{"formula": "Ga2Au", "sg": "Fm-3m, no. 225", "xc": "DFT-PBEsol", "atomic volume [Å3/atom]": 18.8, "experiment": "volume 18.57 Å³/atom (diffraction)"}
{"formula": "W2Mo2S5Te3", "sg": "P3m1", "case": "-2.4% uniaxial strain along [11-20], other dimensions held", "xc": "r2SCAN+D3(BJ)", "avg. NN distance rNN [Å]": 2.477, "shortest W–neighbor distance in the first coordination shell [Å]": 2.402, "longest center-to-vertex distance in the W coordination polyhedron [Å]": 2.710}
{"formula": "Pd3AuY2", "sg": "P4mm, no. 99", "xc": "HISS", "atomic volume [Å3/atom]": 19.7}
{"formula": "GePbC2", "sg": "P3m1, no. 156", "xc": "r2SCAN+rVV10", "atomic volume [Å3/atom]": 15.2}
{"formula": "γ-indium monoselenide", "case": "+2% uniaxial strain along [1-100]", "xc": "PET-OMAD-S+D3(BJ) (machine-learned potential)", "atomic volume [Å3/atom]": 27.5}
{"formula": "RhIr3La2Ge4", "sg": "P-4m2, no. 115", "xc": "PET-OMat-S (machine-learned potential)", "ΔEf [eV per atom]": -0.83}
{"formula": "CuGaSTe", "sg": "R3m", "xc": "DFT (LDA)", "computed electronic band gap [eV]": 0.00}
{"formula": "CdV4O10", "sg": "Amm2, no. 38", "case": "-0.75% uniaxial strain along [001]", "xc": "DFT-HSE06", "net magnetic moment μ [μB per atom]": 0.13}
{"formula": "PrScSb", "sg": "I4/mmm", "xc": "PET-OMat-S (machine-learned potential)", "atomic volume [Å3/atom]": 28.0}
{"formula": "PbH3BrClF", "sg": "Pnma, no. 62", "xc": "rVV10", "lowest ω_opt(Γ) (< 0 if imaginary) [cm⁻¹]": 15.48}
{"formula": "Y2CuGe6", "sg": "Amm2", "xc": "DFT-r2SCAN", "density of states N(E) averaged over approximately EF ± 0.2 eV [states/eV per atom]": 0.212}
{"formula": "Hg2Mg2SSe3", "sg": "R3m, no. 160", "case": "-1.5% uniaxial strain along [1-100]", "xc": "DFT-HSE06", "computed electronic band gap [eV]": 0.90}
{"formula": "AuMgB4", "sg": "P6/mmm, no. 191", "xc": "DFT-r2SCAN", "lattice parameter a [Å]": 3.080, "density [g cm⁻³]": 7.357, "avg. NN distance rNN [Å]": 2.033}
{"formula": "In3Te4", "sg": "R-3m, no. 166", "case": "+3% uniaxial strain along [0001]", "xc": "TM", "density of states N(E) averaged over approximately EF ± 0.2 eV [states/eV per atom]": 0.205}
{"formula": "NiWP", "sg": "P-62m, no. 189", "case": "-1.2% uniaxial strain along [0001]", "xc": "DFT-r2SCAN", "average strain perpendicular to the loading direction [%]": 0.405}
{"formula": "Ta2ZrSiC4", "sg": "R3m, no. 160", "xc": "SevenNet-l3i5 (machine-learned potential)", "atomic volume [Å3/atom]": 11.2}